How well do first-principles methods describe ZrP (Fm-3m)?

### Volume
| source | value | notes |
|---|---|---|
| lab | 18.30 Å³/atom | diffraction |
| rSCAN | 18.42 Å³/atom | calculated |
| PBEsol | 17.92 Å³/atom | calculated |
| optB88-vdW | 18.72 Å³/atom | calculated |
| r2SCAN+rVV10 | 18.39 Å³/atom | calculated |
| r2SCAN | 18.52 Å³/atom | calculated |
| MS0 | 18.49 Å³/atom | calculated |
| LDA | 17.59 Å³/atom | calculated |
| PET-OMAD-S (machine-learned potential) | 17.92 Å³/atom | calculated |
| SevenNet-0 (machine-learned potential) | 18.64 Å³/atom | calculated |
| PET-MAD-S 1.6 (machine-learned potential) | 18.59 Å³/atom | calculated |
| LAK | 18.96 Å³/atom | calculated |
| PBE | 18.49 Å³/atom | calculated |

### Lattice constant a
| source | value | notes |
|---|---|---|
| lab | 5.27 Å | NaCl type |
| r2SCAN | 5.29 Å | calculated |
| PBEsol | 5.236 Å | calculated |

### Density
| source | value | notes |
|---|---|---|
| lab | 5.43 g/cm³ | α, X-ray |
| r2SCAN | 5.48 g/cm³ | calculated |
| r2SCAN+rVV10 | 5.52 g/cm³ | calculated |
| PBEsol | 5.655 g/cm³ | calculated |
| PBE | 5.49 g/cm³ | calculated |